Compound & Space group & Case & Functional & Result & experiment \\
\hline
Fr2Sr2BiAs & P2_1/m & - & r2SCAN+rVV10 & net moment 0.0 μB/atom & - \\
LiNiOsO4 & Imma & - & r2SCAN+U & net moment 0.1 μB/atom & - \\
WSBr4 (tungsten sulfide tetrabromide) & P-1 & - & DFT-PBE & volume 43 Å³/atom & WSBr4 (P21/c): volume = 29.21 Å³/atom (diffraction) \\
ZnGa2Se4 & P-42m & - & r2SCAN+rVV10 & bulk modulus 52 GPa & ZnGa2Se4 (defect stannite, I-42m): bulk modulus = 47 GPa (powder, 300 K, high-pressure X-ray diffraction) \\
Na2NiTiO4 & P2/m & - & r2SCAN+U & largest atomic moment 1.68 μB; magnetisation 0.00 T; lead of parallel spins over the best other order -4 meV per magnetic atom & - \\
NaMgF3 (sodium magnesium trifluoride) & Pnma & - & DFT-HSE06 & theoretical band gap 9.4 eV & - \\
Cs2Cu2SnSe4 & Cm & - & DFT-HSE06 & theoretical band gap 0.0 eV & - \\
scheelite-type potassium tetraoxorhenate(VII) & - & - & DFT-HSE06 & theoretical least direct gap 5.62 eV & - \\
Cs3BaF5 & I4/mcm & - & DFT-r2SCAN & volume 25 Å³/atom & - \\
LiNiF4 & Cmm2 & - & r2SCAN+U & density 3.83 g/cm³ & - \\
H2IBrO2 & P-1 & - & r2SCAN+D4 & volume 19 Å³/atom & - \\
CeThN3 & C2/m & - & DFT-PBEsol & theoretical band gap 0.1 eV & - \\
Ba4Ta2O9 & P321 & no spin & DFT-r2SCAN & energy of formation -3.2 eV/atom & - \\
LiCl·6H2O & C2 & - & DFT-r2SCAN & net moment 0.0 μB/atom & - \\
CsReN2S & Pbcm & - & DFT-r2SCAN & shear modulus 7 GPa; Young's modulus 19 GPa & - \\
NaSO3F·H2O & P2_1 & - & r2SCAN+rVV10 & density 2.19 g/cm³; cohesive energy 3.98 eV/atom & - \\